Computed values

| compound | symmetry | system | method | remark | result | measured |
|---|---|---|---|---|---|---|
| SiGe | No. 156 | - | PBEsol | - | incompressibility 81 GPa | - |
| HgTe | P6422 | - | PBE | without LO-TO splitting | ω_max(Γ) 134 cm⁻¹ | HgTe (zinc blende, F-43m): highest zone-centre phonon = 116 cm⁻¹ (film, 1.5 K, resonant Raman scattering) |
| NbVC | No. 156 | under biaxial strain of +3% in the (11-20) plane | PBE | - | near-Fermi-level density of states (DOS, window half-width ≈ 0.2 eV) 0.532 states/eV per atom | - |
| CdMnSeTe | No. 160 | - | LDA | not the ground state | electron effective mass 0.69 m_0 | - |
| GeSiO4 | No. 4 | - | PBE | - | mean atomic volume 15 A^3/atom | - |
| Sr2IrPdO6 | No. 87 | - | PBE | - | total magnetic moment per atom 0.3 Bohr magnetons per atom | - |
| SrYIr4C4 | No. 22 | - | rSCAN | - | near-Fermi-level density of states (DOS, window half-width ≈ 0.2 eV) 0.421 states/eV per atom | - |
| ZnV2O6 | No. 5 | under uniaxial strain of +1% in the [001] direction | PBEsol | doubtful | harmonic average of the effective mass of holes over crystal directions 2.945 m_0 | - |
| HgSnSTe | No. 123 | at 1.5 GPa | MACE-MPA-0 (machine-learned potential) | - | mean atomic volume 27 A^3/atom | - |
| BaCaTiO4 | I4mm | +1.6% biaxial strain in the (100) plane | PBEsol | - | mean atomic volume 14 A^3/atom | - |
| NaCl-type CdS | - | - | optB88-vdW | - | mean atomic volume 21 A^3/atom | CdS (F-43m): volume = 24.81 Å³/atom (diffraction) |
| HgAl2S4 | No. 227 | in the HgCr2S4 lattice | PBEsol | - | calculated lowest direct bandgap 1.387 eV | - |
| cubic perovskite KNiF3 | - | under uniaxial strain of +2.4% in the [110] direction | PBE+U | - | maximum site-projected spin moment 1.821 μB | unstrained KNiF3 (cubic, Pm-3m): ordered moment = 2.2 μB (for Ni, 4.2 K) |
| Na4H3F | No. 221 | under uniaxial strain of -1% in the [110] direction | PBEsol | - | calculated energy gap 3.7 eV | - |
| AgCu5Sn2 | No. 6 | under biaxial strain of +1% in the (100) plane | MACE-MPA-0 (machine-learned potential) | - | strain energy 1.195 meV atom⁻¹; mean biaxial stress (tension positive) 1.250 GPa | - |
| K4SnS4 | No. 215 | - | PBE | - | wavenumber of the lowest-lying optical phonon at the Brillouin zone centre (negative if imaginary) 43.81 cm⁻¹; orientationally averaged electronic relative permittivity εr,∞ 3.571 | - |